Simulation summary

Q: What does r2SCAN meta-GGA give for CaSn$_6$ (No. 166)?
A: The shear modulus of elasticity is 26 GPa and the elastic modulus (E) is 64 GPa.

Q: What does r2SCAN meta-GGA give for ZrTi$_3$CrMn$_3$Fe$_4$ (No. 6)?
A: The bulk elastic modulus is 105 GPa.

Q: What does r2SCAN meta-GGA give for KZn2Po2 (C2/m)?
A: The mass per unit volume is 5.63 g/cc, the energy relative to the most stable decomposition products is 98 meV/atom and the atomisation energy per atom is 2.09 eV/atom.

Task: estimate the r2SCAN+rVV10 result for Ni$_4$Pd (No. 71).
Answer: volume per atom 11.4 Å³ per atom

Q: What does the learned potential PET-MAD, at its own relaxed structure and not DFT's give for TaF$_4$ (No. 139)?
A: The volume after relaxation with a machine learning potential is 13.02 Å³ per atom, the E$_f$ (MLIP energies, MLIP-relaxed geometries) is -3.142 eV/atom and the ML-potential decomposition energy (negative if stable, all structures relaxed with the same potential) is 196 meV/atom.

Q: What does r2SCAN+U give for FePdF$_4$ (No. 12)?
A: The volume per atom is 14.6 Å³ per atom.

Task: estimate the r2SCAN+DMFT at 600 K with a fixed double counting, paramagnetic result for ordered Ti$_2$Co$_3$RhIn$_{1.5}$Ga$_{0.5}$ (No. 166) (double counting: fixed, bands: r2scan, kelvin: 600).
Answer: DMFT gap in the paramagnetic phase 0.0 eV, largest long-lived local moment of the paramagnet along a single axis from dynamical mean-field theory 0.50 Bohr magnetons and maximum instantaneous local moment along a single axis (DMFT) 1.55 Bohr magnetons

Task: estimate the r2SCAN+rVV10 result for La$_2$HfO$_4$ (No. 12).
Answer: volume per atom 17.5 Å³ per atom

Task: estimate the r2SCAN meta-GGA result for Ba$_3$SnO (No. 63).
Answer: volume per atom 33.3 Å³ per atom
When Ba3SnO (Pm-3m) is measured, the volume is 32.34 Å³/atom (diffraction).

Q: What does r2SCAN meta-GGA give for MgSnN$_2$ (No. 122)?
A: The mass per unit volume is 5.09 g/cc and the atomisation energy per atom is 4.12 eV/atom.

Q: What does r2SCAN meta-GGA give for YbScAlSi2 (P42/mnm)?
A: The volume per atom is 18.6 Å³ per atom.

Q: What does r2SCAN+rVV10 give for K$_4$Ag$_{18}$Te$_{11}$ (No. 225)?
A: The formation energy is -0.35 eV/atom.

Q: What does r2SCAN+rVV10 give for Cs$_3$Cd$_2$NbS$_6$ (No. 15)?
A: The mass per unit volume is 3.84 g/cc and the atomisation energy per atom is 3.70 eV/atom.

Task: estimate the r2SCANh result for beta-Y(BH$_4$)$_3$.
Answer: calculated direct band gap 5.83 eV, mass per unit volume 1.34 g/cc and energy relative to the most stable decomposition products -89 meV/atom

Task: estimate the r2SCAN meta-GGA result for Zr$_2$RuO$_6$ (No. 14).
Answer: maximum on-site magnetic moment 1.02 Bohr magnetons, magnetization 0.00 T, unsigned degree of spin polarisation at E$_F$ 0.00 % and energy gain of the FM state over the most stable alternative spin configuration -34 meV per magnetic atom

Task: estimate the HSEsol result for BaZnSb$_2$Te$_5$ (No. 63).
Answer: magnetic moment per atom 0.00 Bohr magnetons per atom